DFT results

According to HSEsol, Li₃BiF₆ (P6₃/m) has a total magnetic moment per atom of 0.00 μB per atom.
At the GGA-PBE level, ScGaO₃ (R3̄) shows a volume of 11.0 Å3/atom.
At the GGA-PBE level, Y₂B₃C₅ (Pmc2₁) shows a total magnetic moment per atom of 0.00 μB per atom.
At the GGA-PBE level, tungsten disulfide (WS₂) (R3m) shows a formation energy from the elements of -0.83 eV per atom. As measured, WS2 (P63/mmc) has a formation enthalpy of -259.41 kJ/mol (298 K).
At the HSEsol level, WI₂Cl₄ (Cm) shows a total magnetic moment per atom of 0.00 μB per atom.
According to r²SCAN, Ni₄BeB (I422) has a total magnetic moment per atom of 0.00 μB per atom.
According to r2SCAN+D4, GaN₂Cl₃ (P6₃mc) has a volume of 25.8 Å3/atom.
At the r2SCAN+rVV10 level, Mn2ZnAl2P4 (P3m1) shows a density of 3.42 g/cm³ and an E_coh of 3.88 eV per atom.
According to r2SCAN, from the elastic constants, RbFeO(SO₄) (P2₁) has a polycrystalline longitudinal sound velocity of 3.58 km s⁻¹, a transverse elastic wave velocity v_t of the polycrystalline material of 2.06 km s⁻¹ and an elastic Debye temperature of 261 K.
According to r2SCAN+U, Li₂FeGeO₄ (Cm) has a total magnetic moment per atom of 0.00 μB per atom.
At the r²SCAN level, ZrCdAl₂ (P4/mmm) shows a formation energy from the elements of -0.39 eV per atom.
According to GGA-PBE, Sm₃Pd₂Sn₃ (Cmcm) has a density of 8.53 g/cm³ and a Fermi-level density of states of 0.42 per eV per atom.
According to r²SCAN, Li₂CrO₃ (C2/c) has a formation energy from the elements of -2.23 eV per atom.
According to r2SCAN+D3, Eu₂Bi₂Te₂S₃ (P3̄m1) has a total magnetic moment per atom of 1.55 μB per atom.
At the GGA-PBE level, B2 ScMg (Pm-3m) shows a density of 2.47 g/cm³, a signed distance to the hull of all other phases (positive above) of -4 meV per atom, an E_coh of 2.85 eV per atom and a Fermi-level density of states of 1.30 per eV per atom.
According to r2SCAN+U, CrICl₂ (C2/m) (remark: the magnetic order is undecided) has a total magnetic moment per atom of 0.00 μB per atom.
At the r2SCAN+rVV10 level, BaAl2SiTe6 (P1) shows a volume of 33.5 Å3/atom.
At the r2SCAN+U level, Na₃Ca₂WO₆ (C2/m) shows a volume of 12.7 Å3/atom.
According to r²SCAN, LaMnGa (P4/nmm) has a density of 6.17 g/cm³, an E_coh of 3.80 eV per atom and a Fermi-level density of states of 0.417 per eV per atom.
According to r²SCAN, gadolinium cuprate (Gd₂CuO₄) (I4/mmm) has a density of 8.22 g/cm³ and an E_coh of 6.20 eV per atom.
According to r2SCAN+U, MnNbF₆ (P1̄) has a volume of 14.9 Å3/atom. As measured, MnNbF6 (R-3) has a volume of 15.07 Å³/atom (4 K, diffraction).
According to r²SCAN, sodium manganese dioxide (NaMnO₂) (I4₁/amd) has a calculated E_g of 1.69 eV.
At the HSE06 level, Cs₂AgYF₆ (Fm3̄m) shows a volume of 20.3 Å3/atom.
At the r²SCAN level, Ca₂MnOsO₆ (P2₁/m) shows a maximum local moment m_max of 3.16 Bohr magnetons, a saturation magnetisation μ_0M_s of 0.00 T and a Fermi-level spin polarization magnitude of 0.0 %.
At the the learned potential PET-MAD (on structures that it relaxed and DFT didn't) level, LiBSe₂ (I4̄2d) (ion: Li, by: vacancy) shows a Li vacancy migration barrier from a machine-learned potential of 0.29 eV and an activation energy for lithium migration in all three dimensions by the vacancy mechanism, from a machine-learned interatomic potential of 0.29 eV.
According to r2SCAN+U, Li₉Fe₅F₂₀ (C2) has a formation energy from the elements of -2.84 eV per atom.
At the r²SCAN level, BaRh₂SnGe (P4/nmm) shows a modulus of rigidity (G) of 33 GPa and an E of 83 GPa.
At the HSE06 level, Ba2PoO4 (Cmce) shows a calculated E_g of 0.99 eV.
According to DD-r2SCANH with spin-orbit coupling, ordered SrTe₀.₅S₀.₅ (R3̄m) has an E_g^dir − E_g (DD-r2SCANH) of 0.85 eV.
According to HSEsol, LiSrP (P-6m2) has a calculated minimum direct energy gap of 1.70 eV and a density of 3.18 g/cm³.
According to r2SCAN+rVV10, tin(II) iodide (SnI₂) (Pnma) has a density of 5.34 g/cm³, a signed distance to the hull of all other phases (positive above) of 6 meV per atom and an E_coh of 2.64 eV per atom. As measured, SnI2 (C2/m) has a cohesive energy of 2.27 eV per atom (heats of formation). As measured, SnI2 (monoclinic, C2/m) has a density of 5285 kg/m³, or 5.285 g/cm³ (298 K).
According to PBEsol+DMFT at 600 K, manganese metasilicate (MnSiO₃) (C2/c) has a magnetic-ion share of the DOS at whichever edge of that gap has the smaller share of 0.0 %.